First-principles data

Within r²SCAN, KLiCdO2 (P3m1) is found to have an electron band mass of 0.34 m_e.
SrMgPO$_4$F (C2/c) was studied in GGA-PBEsol, where its electron band mass equals 0.46 m_e.
ScCoIr$_2$B$_2$ (Cccm) (+2% biaxial strain in the (010) plane) was studied in PET-OMat-S (machine-learned potential) (remark: without LO-TO splitting), where its highest Γ-point phonon frequency equals 769 1/cm.
alpha-TeO2 (P41212) was studied in r²SCAN, where its atomic volume equals 15.1 Å³/atom. Experimentally, it has a volume of 14.70 Å³/atom (diffraction).
Within r2SCAN+SOC, Pb$_3$SnS$_2$Se$_2$ (Cmmm) is found to have an atomic volume of 27.4 Å³/atom.
Within r²SCAN, HfRh$_2$Ga (I4/mmm) is found to have a ρ of 12.30 g/cm^3, a ⟨d$_{NN}$⟩ of 2.712 Å and an average bond length from Ga to its 8 closest atoms of 2.712 Å.
NbCo2Ti (Fm-3m) was studied in r²SCAN, where its lowest ω$_{opt}$(Γ) (< 0 if imaginary) equals 204.6 1/cm.
Hg$_3$Cd$_3$S$_5$Se (P3m1) was studied in GGA-PBEsol, where its atomic volume equals 25.6 Å³/atom.
Within LDA, SrCaNBr (R$\bar{3}$m) (remark: doubtful) is found to have a hole eff. mass (directional harmonic avg.) of 2.016 m_e.
AlSiCN (P3m1) (at 8 GPa) was studied in DD-PBE0, where its calculated minimum direct band gap equals 5.845 eV.
InGaAl2Sb4 (P-4m2) was studied in GGA-PBEsol, where its elastic stiffness coefficient c$_{13}$ equals 38.07 GPa, its elastic stiffness coefficient c$_{33}$ equals 74.74 GPa, its elastic stiffness coefficient c$_{44}$ equals 33.88 GPa, its Poisson's ratio (Voigt–Reuss–Hill average) equals 0.274, its hardness (Vickers, empirical estimate) equals 4.054 GPa and its isotropic aggregate V$_P$ equals 4.173 km/s.
CdZn3Se2Te2 (Pm) (-2.4% biaxial strain in the (010) plane) was studied in DD-r2SCANH, where its calculated E$_{gap}$ equals 1.82 eV.